DFT results

Ti3Cu2 in I4/mmm by DFT (LDA) => density of states N(E) averaged over approximately EF ± 0.2 eV 1.105 states/eV per atom
LiH in R3m, -3% (0001) biaxial strain by DFT (r2SCAN) => perpendicular strain ε⊥ along the (0001) normal -0.575 %
Ba3MgC4N8 in R-3m by TM => electron effective mass m* 0.60 m_0
Ni5AuSn2 in Amm2 by AM05 (remark: doubtful: it includes the strain energy of another functional's geometry) => ΔEf -0.17 eV/atom
InB3As4 in P-4m2 by DFT (LDA) => volume per atom 16.3 Å³/atom
Zr2Si3C5 in I-4m2 by hybrid DFT (HSE06) (remark: doubtful) => calculated band gap Eg 0.33 eV
Rb3ClI2 in P-3m1, keeping the Cs3ClI2 lattice by hybrid DFT (HSE06) => nearest-neighbor distance averaged over all atoms 3.739 angstrom, average Rb-site bond length (6 nearest neighbors) 3.777 angstrom
Cd4SnSiO8 in P2/m by DFT (r2SCAN) => Γ-point frequency of the computational cell's topmost phonon branch 792.8 1/cm
LiHg2AlSe4 in I-4, +1% (110) biaxial strain by DFT-PBEsol (remark: doubtful) => mean clamped-ion dielectric constant 8.003, zero-frequency electronic refractive index (directional average) 2.829
Nb2WSi6 in C222 by WC => volume per atom 14.1 Å³/atom
Ge2AsP in I41md by DFT (LDA) => calculated band gap Eg 0.00 eV
TiW2CN2 in Cm by PBEsol+DMFT => largest paramagnetic-state d-shell local moment at long times 0.000 μB, maximum instantaneous local moment of a d shell 1.451 μB, ratio of the quasiparticle effective mass to the band mass 1.051
Pt7Ni in Fm-3m by WC (remark: doubtful) => net magnetic moment μ 0.26 μB/atom
dreyerite (BiVO4), +1.6% (001) biaxial strain by DFT (r2SCAN) (remark: without LO-TO splitting) => highest-frequency Γ mode without LO–TO splitting 864 1/cm; vs lab value: unstrained BiVO4 (I41/amd): highest zone-centre phonon = 858 cm⁻¹ (Raman)
PbZrO3 in P21/m, at 4 GPa by DFT-PBEsol => volume per atom 13.2 Å³/atom; vs lab value: PbZrO3 (Pbam) at ambient pressure: volume = 14.25 Å³/atom (300 K, diffraction)
In3BPSb3 in R3m by PET-OMat-S (machine-learned potential) => ΔEf 0.17 eV/atom